First-principles data

When Ag2CuSn in No. 31 is calculated with PET-OMat-S (machine-learned potential), the mean atomic volume is 17.8 A^3/atom.
When BiSbTe3 in R3m is calculated with MACE-MPA-0+D3(BJ) (machine-learned potential), the mean atomic volume is 32.7 A^3/atom.
We ran DFT (PBEsol) on Zn3S2Se in No. 156 and found that its mean atomic volume is 20.3 A^3/atom.
We ran PBE+D3(BJ) on InSbTe3 in No. 160 and found that its mean atomic volume is 30.8 A^3/atom.
When CaFe2PAs in No. 107 is calculated with DFT (LDA), the mean atomic volume is 14.4 A^3/atom.
When ZnPt in No. 198 is calculated with PET-OMat-S (machine-learned potential), the mean atomic volume is 15.0 A^3/atom. In the lab, ZnPt (P4/mmm) shows a volume of 14.40 Å³/atom (diffraction).
We ran SevenNet-0+D3(BJ) (machine-learned potential) on LaTeF in No. 129 and found that its mean atomic volume is 22.7 A^3/atom.
We ran DFT (PBEsol) on Ba4Pt2LiAuAs4 in No. 44 and found that its mean atomic volume is 25.7 A^3/atom.
We ran r2SCAN+D3(BJ) on In2Ga4Se3S3 in No. 8 and found that its mean atomic volume is 24.6 A^3/atom.
We ran DFT (PBEsol) on HfSnGeSiO8 in Pmmm and found that its mean atomic volume is 10.6 A^3/atom.
When CdSnSi2O7 in No. 5 is calculated with DFT (PBEsol), the mean atomic volume is 12.0 A^3/atom.
When B6P in No. 166 is calculated with PBEsol+D3(BJ), the mean atomic volume is 8.5 A^3/atom.
When In2ScAlO6 in Cm is calculated with DFT (PBE), the mean atomic volume is 12.2 A^3/atom.
When Co3Au in No. 221 is calculated with EAM (force field), the mean atomic volume is 12.6 A^3/atom.
When Cs2CdSe2O6 in No. 166 is calculated with DFT (PBEsol), the mean atomic volume is 18.4 A^3/atom. When it is measured, the volume is 18.52 Å³/atom (298 K, diffraction).
We ran MACE-MPA-0 (machine-learned potential) on NbVN2 in No. 156 (remark: doubtful: it relaxed to a cell whose proportions differ from the given one's by over 8%) and found that its mean atomic volume is 11.9 A^3/atom.
When HfTaTi2Ge4Si4 in No. 21 is calculated with PET-MAD-S 1.6 (machine-learned potential), the mean atomic volume is 15.5 A^3/atom.
When Au in No. 166 is calculated with MACE-MPA-0 (machine-learned potential), the mean atomic volume is 18.2 A^3/atom. Measurements on Au (Fm-3m) find a volume of 16.96 Å³/atom (diffraction).
We ran PET-OMAD-S (machine-learned potential) on ordered In0.6Ga0.4P0.2As0.8 in No. 44 and found that its mean atomic volume is 25.4 A^3/atom.
When SnMoS4 in No. 11 is calculated with PBE+D3(BJ), the mean atomic volume is 19.9 A^3/atom.
We ran PET-OMAD-S (machine-learned potential) on ordered Ga0.75Al0.25N in No. 6 and found that its mean atomic volume is 11.2 A^3/atom.
We ran DFT (LDA) on IrPtGe2 in No. 31 and found that its mean atomic volume is 15.5 A^3/atom.
We ran DFT (PBEsol) on ordered BiSbSe0.5Te2.5 in No. 8 and found that its mean atomic volume is 31.9 A^3/atom.
When TiO2 in No. 180 is calculated with DFT (PBEsol), the mean atomic volume is 19.7 A^3/atom. In the lab, TiO2 (P42/mnm) shows a volume of 10.41 Å³/atom (diffraction).